Calculations on Zr3CN (R3c) (+3% biaxial strain in the (0001) plane) with PET-OMat-S (machine-learned potential) yield a cell volume per atom of 15.6 Å³/atom.
Calculations on V3HfSi4 (Pmm2) (+2% (100) biaxial strain, out-of-plane dimension fixed) with PBE yield an avg. NN distance r_NN of 2.586 Å, a minimum distance from V to its nearest neighbors of 2.528 Å and a maximum first-shell bond length around vanadium of 3.161 Å.
Calculations on ScLiAg2Cl6 (Fm-3m) with PBE yield a m_e* of 0.37 m_0.
Calculations on Ga2InAs3 (P3m1) with MACE-MPA-0+D3(BJ) (machine-learned potential) yield a cell volume per atom of 24.9 Å³/atom.
Calculations on SnTiMg2O6 (R3) with MACE-MPA-0 (machine-learned potential) yield a cell volume per atom of 11.2 Å³/atom.
Calculations on ZnSn2CdO4 (P4/nmm) with HSE06 yield a calculated smallest direct gap of 1.670 eV.
Calculations on InGaP2 (P3m1) (-1.6% uniaxial strain along [0001]) with LDA yield an energy difference ΔE with respect to the unstrained lattice of 2.808 meV atom⁻¹ and a tension-positive uniaxial stress of -2.470 GPa.
With r²SCAN, we obtain for PdFe2 (P-6m2) a N(E) within ~0.2 eV of E_F of 0.900 states/eV per atom, a spin polarisation near the Fermi level of -71.42 % and a max. atomic spin moment m_s of 3.213 Bohr magnetons.
In experiments on Fe (Im-3m), a = 2.866 Å (bcc, polycrystal, 298 K, high-purity vacuum-melted iron) and the density is 7.9 g/cm³ (99.95% pure). With PBEsol, we obtain for bcc Fe (Im-3m) an a-axis lattice constant of 2.793 Å, a ρ of 8.514 g/cm^3 and an avg. NN distance r_NN of 2.419 Å.
Measurements on InCuO2 (R-3m) find a highest zone-centre phonon of 678 cm⁻¹ (3-layer polytype, powder, Raman). Calculations on delafossite InCuO2 (R-3m) with LDA (remark: without LO-TO splitting) yield a highest-frequency Γ mode without LO–TO splitting of 678 cm-1.
With GFN1-xTB (tight binding), we obtain for MoNbS4 (P-6m2) (+0.5% uniaxial deformation along [1-100]) a N(E) within ~0.2 eV of E_F of 0.746 states/eV per atom, an energy difference ΔE with respect to the unstrained lattice of 0.190 meV atom⁻¹ and a tension-positive uniaxial stress of 0.580 GPa.
Calculations on Cu2Nd2Mg (P4/mbm) (-2.4% (001) biaxial strain, out-of-plane dimension fixed) with PBEsol yield a spin polarisation near the Fermi level of 82.90 %, a max. atomic spin moment m_s of 3.145 Bohr magnetons and a mean in-plane stress (negative in compression) of -2.737 GPa.
With PET-OMat-S (machine-learned potential), we obtain for AgAu2 (Immm) (-3% biaxial strain in the (001) plane) an energy difference ΔE with respect to the unstrained lattice of 11.88 meV atom⁻¹ and a mean in-plane stress (negative in compression) of -3.441 GPa.
Calculations on MoW2TaN4 (P-3m1) (-1.6% isotropic strain within the (0001) plane) with r²SCAN (remark: doubtful) yield an energy difference ΔE with respect to the unstrained lattice of 12.62 meV atom⁻¹.
With PBE, we obtain for Al2BiLaO6 (R32) a cell volume per atom of 11.2 Å³/atom.
Calculations on Cd2LiRbCl6 (P4/mmm) (pressurized to 3 GPa) with HSE06 yield a calculated band gap of 3.33 eV.